Crystal  Space group  System  Functional  Remark  Result  experiment
ordered PtGe0.5Si0.5(010)  Pmc2_1, no. 26  thickness t = 18.0 Å  PBEsol  -  surface energy γ 1.95 J/m^2  -
ordered ZnS0.5Se0.5(11-20)  R3m, no. 160  thickness t = 3.9 Å  HSEsol  -  IP 6.63 eV  -
SrCaC2O6  Pmc2_1, no. 26  -  PBE  -  volume per atom 12.8 Å^3/atom  volume 12.24 Å³/atom (diffraction)
zinc-blende TaC  -  N_C defect, 1/16 substitution  PBE  -  energy of substitution -1.58 eV  -
WPCl  -  P_Cl^{×} defect in a sheet, 36-atom simulation cell  LDA  doubtful  electron work function 6.34 eV  -
ordered Mg0.2Cd0.8Se(11-20)  R3m, no. 160  thickness t = 6.5 Å  r2SCAN+D3(BJ)  doubtful: it includes the strain energy of another functional's geometry  surface energy γ 0.52 J/m^2  -
InSn(110)  P4/mmm, no. 123  thickness t = 11.7 Å  PBE  -  surface energy γ 0.41 J/m^2  -
ordered Pt2Ge0.5Si0.5  C2/m, no. 12  Ga_Si defect, 1/4 substitution  SCAN  -  DOS near E_F (about ±0.4 eV) 0.274 states/eV per atom  -
ScIrAs  P31m  neutral N interstitial, 27-atom cell  PBEsol  -  maximum change in position of a host atom 0.351 Å  -
PbGe(110)  F-43m, no. 216  thickness t = 13.7 Å  r²SCAN  -  electron work function 4.49 eV  -
GeSb2Te4(10-11)  R-3m, no. 166  thickness t = 11.0 Å  PBE  doubtful  DOS near E_F (about ±0.2 eV) 0.247 states/eV per atom  -
GeSi3  P-4m2  -  PBEsol  -  volume per atom 20.8 Å^3/atom  -
2H-MoTe2  -  sheet, layer count 1  rSCAN  -  calculated E_gap 1.17 eV  MoTe2 (P63/mmc): optical gap 1.1 eV (nanostructure, 1 layer, absorption spectrum)
CaPbTi2O6  Pmm2, no. 25  -  PBEsol  -  formation enthalpy -2.83 eV/atom  -
Zr2RuC  P6_3/mmc, no. 194  Zr_i^{×} defect, 32-atom simulation cell  r²SCAN  doubtful: the cell's symmetry or starting geometry may have kept it from a lower structure  maximum change in position of a host atom 0.465 Å  -
TiSnO4(100)  I-4m2, no. 119  thickness t = 3.8 Å  PBE  -  IP 7.77 eV  -